First-principles data

HSE06 run on SrCaAl2Si2N6 (P1) finished: computed smallest direct gap = 4.63 eV
HSE06 run on Ca3MoO6 (R-3) finished: computed smallest direct gap = 4.11 eV, crystallographic density Dx = 3.76 g/cc, E_compound − E_competing phases = -6 meV/atom
HSE06 run on Rb2SnO2 (P2_12_12_1) finished: computed smallest direct gap = 3.08 eV
HSE06 run on Ba3Lu2O6 (P4_2/ncm) finished: computed smallest direct gap = 3.88 eV, computed electronic band gap Eg with SOC included = 3.88 eV
HSE06 run on strontium yttrium tantalate (I4/m) finished: computed smallest direct gap = 5.55 eV, computed electronic band gap Eg with SOC included = 5.42 eV [expt.: Sr2YTaO6 (P21/c): optical gap 4.7 eV (at room temperature, from the onset of optical absorption)]
HSE06 run on defect chalcopyrite mercury thiogallate finished: computed smallest direct gap = 2.66 eV, computed electronic band gap Eg with SOC included = 2.63 eV [expt.: smallest direct gap 2.85 eV (single crystal, 300 K, approximate, onset of direct transitions, Schottky barrier photosensitivity spectrum), band gap 2.84 eV (single crystal, photoelectric measurements)]
HSE06 run on Zn3BeTe4 (P-43m) finished: computed smallest direct gap = 2.81 eV, computed electronic band gap Eg with SOC included = 2.47 eV
HSE06 run on BiSb3Se6 (P2_1/m) finished: computed smallest direct gap = 1.08 eV
HSE06 run on praseodymium oxytelluride (I4/mmm) (remark: 4f levels left out) finished: computed smallest direct gap = 2.97 eV, computed electronic band gap Eg with SOC included = 2.23 eV [expt.: band gap 2.6 eV (powder, diffuse reflectance)]
HSE06 run on Cs2Pd3S4 (Fmmm) finished: computed smallest direct gap = 2.59 eV, crystallographic density Dx = 4.78 g/cc, E_compound − E_competing phases = -119 meV/atom [expt.: Cs2Pd3S4 (C2/m): density 5.07 g/cm³ (X-ray)]
r²SCANh run on Ag2V2O7 (P-1) finished: computed smallest direct gap = 1.48 eV, computed electronic band gap Eg with SOC included = 1.44 eV, crystallographic density Dx = 4.66 g/cc, E_compound − E_competing phases = 79 meV/atom
HSE06+D3 run on ZnIn2SnSb4 (I-42m) finished: computed smallest direct gap = 0.63 eV, computed electronic band gap Eg with SOC included = 0.37 eV, crystallographic density Dx = 5.89 g/cc, E_compound − E_competing phases = 5 meV/atom
r2SCAN run on pyrochlore Nd2Pt2O7 (remark: 4f levels left out) finished: computed smallest direct gap = 1.80 eV
HSE06 run on Li4(OH)3Cl (P21/m) finished: computed smallest direct gap = 6.58 eV
r²SCAN+U+rVV10 run on BaCoO2 (P3_121) finished: computed smallest direct gap = 1.82 eV
HSE06 run on neodymium metaphosphate (C222_1) (remark: 4f levels left out) finished: computed smallest direct gap = 7.50 eV, computed electronic band gap Eg with SOC included = 7.49 eV
HSEsol run on Ag3SbO4 (P4122) finished: computed smallest direct gap = 1.47 eV, crystallographic density Dx = 7.80 g/cc, E_compound − E_competing phases = 13 meV/atom
HSE06 run on Ca3Te2S (C2/c) finished: computed smallest direct gap = 3.04 eV, computed electronic band gap Eg with SOC included = 2.16 eV
HSE06 run on barium superoxide (C2/c) finished: computed smallest direct gap = 0.27 eV
HSE06 run on zinc chromate (Cmcm) finished: computed smallest direct gap = 3.38 eV
HSE06 run on As2TeSe2 (C2/m) finished: computed smallest direct gap = 0.97 eV
HSE06 run on K2MnCr2Se6 (C2/m) finished: computed smallest direct gap = 0.72 eV
HSE06 run on BaY4Si5O17 (P21/m) finished: computed smallest direct gap = 6.66 eV, computed electronic band gap Eg with SOC included = 6.64 eV
HSE06 run on Tb2MgS4 (Fd-3m) (remark: 4f levels left out) finished: computed smallest direct gap = 2.65 eV
HSE06 run on CdAl4As4Se (R3m) finished: computed smallest direct gap = 2.42 eV, computed electronic band gap Eg with SOC included = 2.12 eV
HSE06 run on MnInAlS4 (I-4) finished: computed smallest direct gap = 3.27 eV, computed electronic band gap Eg with SOC included = 3.27 eV
HSE06+D3 run on InAl2N3 (Cmc21) finished: computed smallest direct gap = 3.71 eV, computed electronic band gap Eg with SOC included = 3.71 eV, crystallographic density Dx = 5.06 g/cc, E_compound − E_competing phases = 7 meV/atom
HSE06 run on ordered Ge0.25Si0.75 (P-4m2) finished: computed smallest direct gap = 1.20 eV, computed electronic band gap Eg with SOC included = 0.88 eV
HSE06 run on Ba2Hf7O16 (R-3) finished: computed smallest direct gap = 5.93 eV, computed electronic band gap Eg with SOC included = 5.71 eV
r²SCAN+rVV10 run on hexagonal ZIS (P-3m1) finished: computed smallest direct gap = 0.51 eV [expt.: ZnIn2S4 (hexagonal, P63mc): band gap 2.4 eV (powder, UV-vis diffuse reflectance)]
HSE06+D3 run on Sr3Sc2O5Br2 (I4/mmm) finished: computed smallest direct gap = 6.04 eV, crystallographic density Dx = 4.86 g/cc, E_compound − E_competing phases = 6 meV/atom
r²SCAN+rVV10 run on Rb2SnAs2O6 (P-3m1) finished: computed smallest direct gap = 3.82 eV